Ga₃P₂As (space group P3m1) | DFT-HSE06 | theoretical direct gap E_g,dir: 2.004 eV
cubic ZrBaO₃ (space group Pm3̄m), -0.75% isotropic strain within the (001) plane | HSE06@PBE | theoretical direct gap E_g,dir: 5.243 eV; vs measured: unstrained ZrBaO3 (cubic perovskite, Pm-3m): smallest direct gap = 4.89 eV (UV-visible transmittance)
CdHgS₂ (space group P3m1) | DFT-PBEsol | theoretical direct gap E_g,dir: 0.164 eV
HgPbSSe (space group R3m), pressure: 2 GPa | GLLB-SC | theoretical direct gap E_g,dir: 1.342 eV
Cs2IBr (space group Fm-3m), +0.8% biaxial strain in the (001) plane | PBEsol0 | theoretical direct gap E_g,dir: 5.781 eV
4H-ZnS, (101̄0) in-plane biaxial strain of +1.6%, no out-of-plane cell relaxation | DFT-PBE | theoretical direct gap E_g,dir: 2.077 eV; vs measured: unstrained ZnS (4H, P63mc): band gap = 3.85 eV
In2O3 (space group R-3), +5.4% shear strain between [0001] and [11-20] | DFT-PBE | theoretical direct gap E_g,dir: 1.246 eV; vs measured: unstrained In2O3 (cubic, Ia-3): band gap = 2.8 eV
Al₃As₂Sb (space group Cm), +3% isotropic strain within the (001) plane | GW (G0W0 from PBE) | theoretical direct gap E_g,dir: 1.808 eV
AuI (space group P42/ncm) | SCAN | theoretical direct gap E_g,dir: 1.781 eV
MoTe₂, atomically thin sheet | DFT-PBE | theoretical direct gap E_g,dir: 1.079 eV
vacancy-ordered double perovskite SnCs₂Cl₆, (001) in-plane biaxial strain of +2%, no out-of-plane cell relaxation | PBE0@PBE | theoretical direct gap E_g,dir: 4.755 eV; vs measured: unstrained SnCs2Cl6 (Fm-3m): optical gap = 4.39 eV (powder, UV-vis absorption edge)
MgGeO₂ (space group Cmc2₁) | revPBE | theoretical direct gap E_g,dir: 2.443 eV
TaYO₄ (space group P2₁) | HSE06@PBE | theoretical direct gap E_g,dir: 5.224 eV; vs measured: TaYO4 (C2/c): band gap = 5.0 eV (transmittance)
Zn₆CdMgO₈ (space group Cm), +0.5% isotropic strain within the (001) plane | DFT (LDA) | theoretical direct gap E_g,dir: 0.890 eV
cubic perovskite MgCsF₃, -1.5% [111] uniaxial strain | HSEsol | theoretical direct gap E_g,dir: 8.935 eV
GaInSe₂ (space group R3m), +3% isotropic strain within the (0001) plane | r2SCAN+D3(BJ) | theoretical direct gap E_g,dir: 0.238 eV
SnS (space group Pnma), -1% [001] uniaxial strain | GW (G0W0 from PBE) | theoretical direct gap E_g,dir: 1.066 eV; vs measured: unstrained SnS (orthorhombic, Pnma): smallest direct gap = 1.3 eV (approximate)
ZrGeSi2O8 (space group C2/m), +0.8% biaxial strain in the (001) plane | GLLB-SC | theoretical direct gap E_g,dir: 5.780 eV
ZnCdSeTe (space group Pmm2), -0.8% isotropic strain within the (100) plane | B3LYP | theoretical direct gap E_g,dir: 1.708 eV
cubic perovskite AlLaO₃, -1% isotropic strain within the (111) plane | GW (G0W0 from PBEsol) | theoretical direct gap E_g,dir: 5.004 eV; vs measured: unstrained AlLaO3 (R-3c): band gap = 5.6 eV (single crystal, optical measurement)
GeSi₅ (space group P2/m), pressure: 2 GPa | HSE06@PBE | theoretical direct gap E_g,dir: 1.200 eV
Sn₂GeSiO₈ (space group Pmmm), +1.6% strain along the [100] axis, no transverse cell relaxation | vdW-DF-C09 | theoretical direct gap E_g,dir: 0.445 eV
cubic perovskite TiSrO₃, pressure: 4.5 GPa | PBEsol0 | theoretical direct gap E_g,dir: 4.352 eV; vs measured: TiSrO3 (cubic perovskite, Pm-3m) at ambient pressure: smallest direct gap = 3.75 eV (Γ-Γ)
LiNbO3 (space group R3m) | DFT-PBEsol | theoretical direct gap E_g,dir: 3.646 eV; vs measured: LiNbO3 (R3c): smallest direct gap = 4.0 eV (single crystal, 298 K, direct transition)
Mg₃As₂ (space group P3̄m1), in the Mg₃P₂ lattice | DFT-PBEsol | theoretical direct gap E_g,dir: 1.384 eV; vs measured: unstrained Mg3As2 (cubic, Ia-3): band gap = 2.6 eV
YLaO₃ (space group C2/m) | PW91 | theoretical direct gap E_g,dir: 4.127 eV
Al₄ZnCdO₈ (space group Cm) | PBE+D3(BJ) | theoretical direct gap E_g,dir: 2.058 eV
Bi₂O₂S (space group I4/mmm) | PBE+D3(BJ) | theoretical direct gap E_g,dir: 1.628 eV
InAlN₂ (space group R3m), +2% isotropic strain within the (0001) plane | DFT-PBEsol | theoretical direct gap E_g,dir: 0.821 eV; vs measured: Al0.5In0.5N (alloy, wurtzite, P63mc): optical gap = 2.56 eV (film, sputtered on sapphire, degenerate n-type 10^20-10^21 cm-3, Burstein-Moss shifted)
MnSe (space group P63/mmc) | DFT-r2SCAN | theoretical direct gap E_g,dir: 1.172 eV; vs measured: MnSe (F-43m): band gap = 3.4 eV (film)
Al₂GaAs₃ (space group P3m1) | PBEsol0 | theoretical direct gap E_g,dir: 2.261 eV
PbTiBa₂O₆ (space group Fm3̄m) | WC | theoretical direct gap E_g,dir: 1.309 eV